compound & space group & system & method & remark & result & measured \\
\hline
Sr2Ni2O5 & P4/mmm & - & LAK & - & theoretical VBM–CBM gap 0.0 eV & - \\
lead sesquioxide (Pb2O3) & P21/c & +3.6% uniaxial strain along [100] & GGA-PBEsol & - & maximum distance from O to its first-shell neighbors 2.496 Å; mean transverse strain ε_trans -0.909 % & - \\
LiBaAs & P-6m2 & +2.4% biaxial strain in the (0001) plane & GGA-PBEsol & without LO-TO splitting & highest-frequency Γ mode without LO–TO splitting 327 cm-1 & - \\
ordered Ga0.5Al1.5O3 & R3 & - & WC & - & theoretical VBM–CBM gap 4.8 eV & Ga0.5Al1.5O3 (alloy, R-3c): band gap 7.88 eV (film, XPS energy-loss onset) \\